trigonal Zn$_4$Se$_3$Te (P3m1) was studied in HSEsol, where its calculated widest gap in the density of states around E$_F$ equals 1.403 eV and its calculated electronic gap between occupied and empty levels equals 1.403 eV. Within DFT-PBEsol, the (100) face of orthorhombic RuAsP (Pmn2$_1$) (5.8 Å slab) is found to have a specific surface energy of 1.84 J/m². A neutral Be vacancy (4-fold site) in CaBe2Ge2 (P4/nmm) (30-atom cell) was studied in DFT-PBEsol, where its mean density of states in a window of roughly ±0.4 eV centred on E$_F$ equals 0.217 states/eV per atom. A sheet of WSSe (Pm) (4 layers) was studied in PBE+D3(BJ), where its calculated band gap equals 0.56 eV. Measurements on WSSe (P3m1) find an optical gap of 1.84 eV (film, 1 layer, photoluminescence band centre). A P-for-O substitution in α-stannous oxide (1 out of 16) was studied in PBE+D3(BJ), where its mean density of states in a window of roughly ±0.4 eV centred on E$_F$ equals 0.120 states/eV per atom. The (0001) surface of alpha-Ga2O3 (R-3c) (9.0 Å film) was studied in DFT-PBEsol, where its ionization energy equals 6.97 eV. Within PBE+D3(BJ), a P dopant on a S site (P_S) (site 2 of 3) in ZrGeS3Se (#156) (8.33% P-doped) is found to have an a-axis lattice constant of 3.539 angstrom, a unit cell dimension c of 11.62 angstrom, a mean distance between the dopant and its 3 nearest neighbours of 2.545 angstrom and a change in average atomic volume of -1.030 %. Within DFT-PBEsol, MgGeO3 (C2/m) is found to have an electron band mass of 0.31 m₀.